Computed values

compound & space group & system & method & remark & top zone-centre optical mode [cm^-1] & lab value \\
\hline
NiPtAg₂Au₄ & No. 123 & - & EAM (force field) & without LO-TO splitting & 177 & - \\
Cs2SnCdBr3Cl3 & Pmmm & - & MACE-MPA-0 (machine-learned potential) & without LO-TO splitting & 229 & - \\
SnSe₂ & - & 2D form & PET-OMat-S (machine-learned potential) & without LO-TO splitting & 251 & - \\
Rb₃BrI₂ & No. 123 & - & LDA & without LO-TO splitting & 109 & - \\
InGaAl2O6 & R3 & - & SevenNet-l3i5+D3(BJ) (machine-learned potential) & without LO-TO splitting & 690 & - \\
CsRbPb₂Br₆ & No. 123 & - & MACE-MPA-0+D3(BJ) (machine-learned potential) & without LO-TO splitting & 185 & - \\
zinc-blende AlP & - & +1.6% biaxial strain in (001), no Poisson relaxation & PET-OMat-S (machine-learned potential) & without LO-TO splitting & 412 & unstrained AlP (sphalerite, F-43m): zone-centre TO phonon = 439 cm⁻¹ (298 K) \\
WTiO₄ & No. 65 & - & PBEsol & without LO-TO splitting & 673 & - \\
WMoN₂ & No. 25 & - & PBE & without LO-TO splitting & 565 & - \\
wurtzite LiBr & P63mc & - & PBEsol & without LO-TO splitting & 337 & LiBr (Fm-3m): highest zone-centre phonon = 170 cm⁻¹ (film, far-infrared transmission) \\
CSi₃ & No. 156 & [0001] axis strained uniaxially by +1% & GFN1-xTB (tight binding) & without LO-TO splitting & 614 & - \\
Ni4SiGe3 & P21/m & - & PET-OMat-S (machine-learned potential) & without LO-TO splitting & 367 & - \\
CsNaNiF₄ & No. 107 & - & SevenNet-0 (machine-learned potential) & without LO-TO splitting & 392 & - \\
ZnCl₂ & No. 166 & - & PBE+D3(BJ) & without LO-TO splitting & 253 & - \\
willemite-II Si3N4 & I-43d & - & WC & without LO-TO splitting & 922 & Si3N4 (beta, P63/m): highest zone-centre phonon = 1045 cm⁻¹ (ceramic, 300 K, micro-Raman) \\
LaSi2TaO8 & I-4m2 & at 5 GPa & PBEsol & without LO-TO splitting & 1059 & - \\
NaInSe₂ & No. 166 & uniaxially strained by +2.4% along [11̄00], zero transverse strain & PET-OMat-S+D3(BJ) (machine-learned potential) & without LO-TO splitting & 199 & - \\
AlIn2GaAs4 & P-42m & -0.8% uniaxial strain along [001] & PBEsol & without LO-TO splitting & 336 & - \\
PtS & No. 131 & - & PBE & without LO-TO splitting & 453 & - \\
Co₂PBr & No. 187 & -1.5% biaxial strain in (0001), no Poisson relaxation & MACE-MPA-0 (machine-learned potential) & without LO-TO splitting & 270 & - \\
MoSeTe & - & sheet & optB88-vdW & without LO-TO splitting & 308 & - \\
wurtzite GaAs & - & (0001) plane strained biaxially by +2.4% & r²SCAN & without LO-TO splitting & 258 & GaAs (P63mc): highest zone-centre phonon = 267 cm⁻¹ (nanostructure, Raman scattering at room temperature) \\
CoCu & No. 65 & - & SevenNet-0 (machine-learned potential) & without LO-TO splitting & 235 & - \\
GaP & No. 166 & (112̄0) plane strained biaxially by +1% & PBEsol & without LO-TO splitting & 448 & unstrained GaP (zinc blende, F-43m): highest zone-centre phonon = 367.3 cm⁻¹ (300 K, Raman scattering) \\